DFT results

When orthorhombic ordered In0.6Al0.4P0.6As0.4 (Imm2) is calculated with GGA-PBEsol, the calculated largest energy gap near the Fermi level is 0.779 eV and the calculated energy gap between occupied and unoccupied states is 0.779 eV.
We ran mBEEF on a selenium atom occupying a beryllium lattice site in tetragonal BeO (beryllium oxide) (P42/mnm) (6.25% Se) and found that its calculated largest energy gap near the Fermi level is 2.295 eV and its calculated energy gap between occupied and unoccupied states is 2.295 eV. Measurements on undoped BeO (P63mc) find a band gap of 10.5 eV (300 K, average over anisotropy).
When Sn substituting for In (next to 4 P) in In5Ga3P6Sb2 (Fmm2) (1 in 10) is calculated with SCAN+rVV10, the calculated largest energy gap near the Fermi level is 0.267 eV and the calculated energy gap between occupied and unoccupied states is 0.000 eV.
We ran mTASK on a sulfur atom occupying a tellurium lattice site (site 6 of 6) in monoclinic BiIn2SbTe6 (Cm) (1 in 18) and found that its calculated largest energy gap near the Fermi level is 0.414 eV and its calculated energy gap between occupied and unoccupied states is 0.414 eV.
When a neutral Ta-on-Si antisite (site 1 of 2) in ScSi2TaO8 (I-4) (24-atom cell) is calculated with HSE06 hybrid DFT, the calculated largest energy gap near the Fermi level is 4.290 eV, the calculated energy gap between occupied and unoccupied states is 0.000 eV, the net spin magnetisation per cell is 1 μB and the largest local magnetic moment (spin contribution) is 0.265 μB.
When a neutral lithium monovacancy in trigonal ordered Na0.5Li0.5TaS2 (P-3m1) (72-atom cell) is calculated with DD-RSH-CAM, the calculated largest energy gap near the Fermi level is 0.829 eV and the largest local magnetic moment (spin contribution) is 0.036 μB.
When monoclinic In2Si2O7 (indium disilicate) (C2/m) is calculated with r2SCANh, the calculated largest energy gap near the Fermi level is 4.533 eV and the calculated energy gap between occupied and unoccupied states is 4.533 eV.
When Br substituting for Cl in a sheet of TaGaOCl4 (1 in 16) is calculated with GGA-PBEsol, the calculated largest energy gap near the Fermi level is 1.762 eV and the calculated energy gap between occupied and unoccupied states is 1.762 eV.
When a bismuth atom occupying a calcium lattice site in monoclinic CaCoF5 (C2/c) (1 in 4) is calculated with r2SCAN meta-GGA (remark: not the ground state), the calculated largest energy gap near the Fermi level is 0.798 eV and the calculated energy gap between occupied and unoccupied states is 0.000 eV.
When tetragonal BeCu2SiTe4 (I-42m) is calculated with r2SCAN+D4, the calculated largest energy gap near the Fermi level is 0.333 eV and the calculated energy gap between occupied and unoccupied states is 0.333 eV.
We ran r2SCAN meta-GGA on a lead atom occupying a tin lattice site in tetragonal SnS2 (tin disulfide) (I41/amd) (1 in 8) and found that its calculated largest energy gap near the Fermi level is 0.733 eV and its calculated energy gap between occupied and unoccupied states is 0.733 eV. Measurements on undoped SnS2 (hexagonal, P-3m1) find a band gap of 2.22 eV (300 K).
We ran HSE06 hybrid DFT on Pd substituting for P (site 1 of 4) in beta-ZnP2 (P21/c) (1 in 32) and found that its calculated largest energy gap near the Fermi level is 0.800 eV, its calculated energy gap between occupied and unoccupied states is 0.800 eV, its net spin magnetisation per cell is 1 μB and its largest local magnetic moment (spin contribution) is 0.210 μB. Measurements on undoped ZnP2 (beta, monoclinic, P21/c) find a band gap of 1.6 eV (exciton optical spectroscopy).
When rhombohedral Ag8SF6 (R-3) is calculated with HSE06 hybrid DFT, the calculated largest energy gap near the Fermi level is 1.112 eV and the calculated energy gap between occupied and unoccupied states is 1.112 eV.
When a selenium atom occupying an oxygen lattice site (site 1 of 2) in rhombohedral Ca2ZrPbO6 (R3) (1 in 24) is calculated with r2SCAN+rVV10, the calculated largest energy gap near the Fermi level is 1.831 eV and the calculated energy gap between occupied and unoccupied states is 1.831 eV.
We ran HSE06 hybrid DFT on rhombohedral YC3O6H3 (R3m) and found that its calculated largest energy gap near the Fermi level is 5.908 eV and its calculated energy gap between occupied and unoccupied states is 5.908 eV.
We ran HSE06 hybrid DFT on a neutral Cu interstitial in BaFeS2O8 (P-3) (36-atom cell) (remark: doubtful) and found that its calculated largest energy gap near the Fermi level is 2.492 eV.
We ran HSE06 hybrid DFT on In substituting for Cd (site 2 of 2) in Cd2ZnSe3 (P3m1) (1 in 8) and found that its calculated largest energy gap near the Fermi level is 1.330 eV and its calculated energy gap between occupied and unoccupied states is 0.000 eV. Experimentally, undoped Cd2ZnSe3 (alloy, P63mc) has a band gap of 1.99 eV (295 K, photoluminescence).
We ran MVS on orthorhombic ordered In0.125Ga0.25Al0.625N (Pmm2) and found that its calculated largest energy gap near the Fermi level is 3.188 eV and its calculated energy gap between occupied and unoccupied states is 3.188 eV.
We ran GGA-PBEsol on orthorhombic Ga4Al3As7 (Imm2) and found that its calculated largest energy gap near the Fermi level is 0.935 eV and its calculated energy gap between occupied and unoccupied states is 0.935 eV.
We ran PBE0 on rhombohedral ordered W0.5Mo0.5S0.5Se1.5 (R3m) and found that its calculated largest energy gap near the Fermi level is 1.585 eV and its calculated energy gap between occupied and unoccupied states is 1.585 eV.
When a bromine atom occupying a selenium lattice site (site 3 of 3) in rhombohedral ordered CdSe0.75Te0.25 (R3m) (1 in 12) is calculated with HSE06 hybrid DFT, the calculated largest energy gap near the Fermi level is 0.661 eV and the calculated energy gap between occupied and unoccupied states is 0.000 eV.
We ran HSE06 hybrid DFT on a beryllium atom occupying an aluminum lattice site in orthorhombic ordered Ga0.75Al0.25As0.5Sb0.5 (Cmm2) (1 in 4) and found that its calculated largest energy gap near the Fermi level is 0.721 eV and its calculated energy gap between occupied and unoccupied states is 0.000 eV.
When a neutral cesium-on-rubidium antisite (next to 4 As, 2 Cs, 4 Cu and 4 Rb) in monoclinic ordered Cs0.5Rb1.5CuAs (Pm) (32-atom cell) is calculated with HSE06 hybrid DFT, the calculated largest energy gap near the Fermi level is 1.614 eV and the calculated energy gap between occupied and unoccupied states is 1.614 eV.
When monoclinic ordered SrS0.25Se0.75 (P2/c) is calculated with r2SCAN meta-GGA, the calculated largest energy gap near the Fermi level is 2.701 eV and the calculated energy gap between occupied and unoccupied states is 2.701 eV.